Computed values

According to DFT-HSE06, Be3Cd3Se2Te4 in P3m1, no. 156 has a theoretical direct band gap of 1.164 eV.

According to r²SCAN+SOC, Ta2TiMo9 in Immm, no. 71 has a formation enthalpy of -0.12 eV/atom.

According to DFT-PBEsol, ordered LiIn0.5Al0.5Se2 in I-4, no. 82 has an effective mass of electrons of 0.25 m₀.

At the DFT-PBEsol level, AlLaCu in P4/nmm, no. 129 shows a min. optical phonon freq. at Γ (imag. as negative) of 86.96 1/cm, a phonon resistivity ρph perpendicular to c at T = 300 K of 37.20 micro-ohm cm, a c-axis electron-phonon resistivity at 300 K of 75.04 micro-ohm cm, an electron-phonon interaction constant lambda of 0.698 and an electron mean free path at 300 K of 3.332 nm.

According to DFT-PBEsol, SrAg2Al3 in P6/mmm, no. 191 has a resistivity ρ at 300 K of 11.4 micro-ohm cm.

At the PET-MAD-S 1.6 (machine-learned potential) level, Sn2PbZnSeTe3 in Amm2, no. 38 shows a formation enthalpy of -0.38 eV/atom.

At the DFT-r2SCAN level, InScO3 in Imma, no. 74 shows a formation enthalpy of -2.71 eV/atom.

According to MACE-MPA-0 (machine-learned potential), Ba3GeO in Pm-3m, no. 221 has a formation enthalpy of -1.30 eV/atom.

At the DD-r²SCANH+SOC level, Rb2ZrCl2I4 in C2/m, no. 12 (+0.5% isotropic strain within the (001) plane) shows a theoretical band gap of 4.03 eV.

According to SevenNet-0 (machine-learned potential), RbAsS2 in Cc, no. 9 (+2% (010) biaxial strain, out-of-plane dimension fixed) has an E_strained − E_unstrained of 2.428 meV/atom and an average of the two in-plane principal stresses (tension taken as positive) of 0.520 GPa.

At the DFT-r2SCAN level, Cd2Zn4S3Se3 in P3m1, no. 156 (-0.5% isotropic strain within the (10-10) plane) shows a min. optical phonon freq. at Γ (imag. as negative) of 27.08 1/cm.

At the rVV10 level, 2H-niobium disulfide (uniaxial strain ∥ [11-20]: +3%) shows a min. optical phonon freq. at Γ (imag. as negative) of 32.31 1/cm.

At the r²SCAN+rVV10 level, BaAl2ZrO6 in P-3m1, no. 164 shows a formation enthalpy of -3.14 eV/atom.

At the DFT-PBEsol level, Zr2VC3 in I4/mmm, no. 139 (at the lattice parameters of Zr2TiC3) shows a mean density of states in a window of roughly ±0.2 eV centred on EF of 0.411 states/eV per atom, a Drude plasma energy ħω_p averaged over directions of 4.186 eV, an ab-plane unscreened plasma frequency of 4.015 eV, an intraband plasma frequency ωp (E ∥ c) of 4.511 eV, a direction-averaged resistivity scaling figure of merit (ρ0λ) of 12.81 10⁻¹⁶ Ω m² and an ab-plane ρ × λ of 13.30 10⁻¹⁶ Ω m².

According to TASK, ordered Mg0.5Zn0.5O in R3m, no. 160 (uniaxial strain ∥ [11-20]: -1.5%) has a theoretical band gap of 3.26 eV. In the lab, Mg0.5Zn0.5O (alloy) shows a band gap of 4.5 eV (film, metastable solid solution).

According to DFT-r2SCAN, NaSr2InI6 in R3, no. 146 has a theoretical band gap of 3.52 eV.

At the rVV10+SOC level, Pb2BeS3 in Immm, no. 71 shows a mean density of states in a window of roughly ±0.2 eV centred on EF of 0.142 states/eV per atom.

At the DFT-PBEsol level, ordered Sr2Sn0.5Ge0.5O4 in C2/m, no. 12 shows a bulk elastic modulus of 126 GPa.

According to DFT (LDA), Sr2ScBiO6 in R-3, no. 148 has an orientationally averaged electronic relative permittivity εr,∞ of 4.866, a polarization-averaged long-wavelength refractive index of 2.206 and a ne − no of -0.021.

According to DFT-r2SCAN, MoZr3Nb2N6 in P-6m2, no. 187 has a volumetric mass density of 7.919 g/cc, an average nearest-neighbor distance of 2.217 angstrom, a unit-cell edge length a of 3.041 angstrom, a unit-cell parameter c of 16.74 angstrom and an avg. NN distance at the Mo site (6 neighbors) of 2.177 angstrom.

At the MACE-MPA-0 (machine-learned potential) level, CaMg2Zn3 in P4/mmm shows a second-order elastic constant C44 of 33.10 GPa and a Poisson's ratio from the Hill-averaged bulk and shear moduli of 0.292.

According to DFT-PBEsol, Zr4Sc2C3 in C2/m, no. 12 has a bulk elastic modulus of 113 GPa.

At the PBEsol+D3 level, Al2BAs3 in Imm2, no. 44 (-0.5% isotropic strain within the (100) plane) shows an atomic volume of 19.1 A^3/atom.

According to r²SCAN+D4, InBiS3 in C2/m, no. 12 has a theoretical direct band gap of 1.732 eV. Experimentally, InBiS3 (Pnma) has a band gap of 1.3 eV (film, 500 nm, optical absorption).